Simulation summary

Within PBEsol, a sheet of NbTe2 is found to have a theoretical bandgap energy of 0.00 eV.
ordered Mg$_{0.25}$Cd$_{0.75}$O (No. 156) was studied in r²SCAN, where its theoretical bandgap energy equals 0.55 eV.
Experimentally, unstrained InPS4 (I-4) has a band gap of 3.44 eV. InPS$_{4}$ (No. 82) (under biaxial strain of -1% in the (001) plane) was studied in PBE0@PBE, where its theoretical bandgap energy equals 4.10 eV.
When SnSrO3 (Pnma) is measured, the band gap is 4.1 eV. Within HSE06@PBE, orthorhombic SnSrO$_{3}$ (No. 62) is found to have a theoretical bandgap energy of 3.04 eV.
ZnCd$_{5}$S$_{6}$ (No. 156) (under biaxial strain of +1% in the (0001) plane) was studied in PBE, where its theoretical bandgap energy equals 1.07 eV.
Within PBEsol, Al$_{2}$GaAs$_{3}$ (No. 63) (under an applied pressure of 2 GPa) is found to have a theoretical bandgap energy of 0.00 eV.
Within PBEsol, WTiTe$_{8}$ (No. 89) (under biaxial strain of +1.2% in the (001) plane) is found to have a theoretical bandgap energy of 0.00 eV.
Mg$_{3}$PSb (No. 156) (under an applied pressure of 6 GPa) was studied in GW (G0W0@LDA), where its theoretical bandgap energy equals 1.07 eV.
Tl$_{2}$Te$_{5}$ (No. 87) was studied in revPBE, where its theoretical bandgap energy equals 0.00 eV.
Within PBEsol, NbWSi4 (P21/m) (-1.2% biaxial strain in the (001) plane) is found to have a theoretical bandgap energy of 0.00 eV.
A 2D sheet of GeSc$_{2}$SeTe$_{3}$ was studied in HSE06, where its theoretical bandgap energy equals 0.00 eV.
Within HSEsol, AlB$_{5}$As$_{6}$ (No. 187) is found to have a theoretical bandgap energy of 0.00 eV.
tetragonal TiPbO$_{3}$ (No. 99) (under biaxial strain of +2% in the (110) plane) was studied in PBE0, where its theoretical bandgap energy equals 4.02 eV.
Experimentally, unstrained BeO (bromellite, P63mc) has a band gap of 10.2 eV. wurtzite BeO (P63mc) (+3.6% biaxial strain in the (0001) plane) was studied in HSE06, where its theoretical bandgap energy equals 8.57 eV.
Y$_{2}$SiWO$_{8}$ (No. 82) (+1% uniaxial strain parallel to [001]) was studied in PBE, where its theoretical bandgap energy equals 2.82 eV.
Within HSE06@PBE, Ge$_{3}$Cl$_{8}$ (No. 14) is found to have a theoretical bandgap energy of 2.46 eV.
BAl3N4 (C2/m) was studied in PBE, where its theoretical bandgap energy equals 2.39 eV.
In4Sb3P (P-43m) (on the lattice of Ga4Sb3P) was studied in PBEsol, where its theoretical bandgap energy equals 0.26 eV.
chalcopyrite ZnGeSb2 (I-42d) was studied in PBE, where its theoretical bandgap energy equals 0.00 eV.
Within PW91, SrSc2NbO6 (P4/mmm) (at 3 GPa) is found to have a theoretical bandgap energy of 0.00 eV.
Within LDA, SnAl (No. 187) (-4.5% strain along the [0001] axis, no transverse cell relaxation) is found to have a theoretical bandgap energy of 0.00 eV.
ordered Cd$_{0.5}$Zn$_{0.5}$O (No. 187) (at the lattice parameters of MgZnO$_{2}$) was studied in PBEsol, where its theoretical bandgap energy equals 0.00 eV.
Within r²SCAN, TaScO$_{4}$ (No. 115) is found to have a theoretical bandgap energy of 3.01 eV.
Within HSE06, a 2D sheet of ScSbSe$_{2}$Te is found to have a theoretical bandgap energy of 1.04 eV.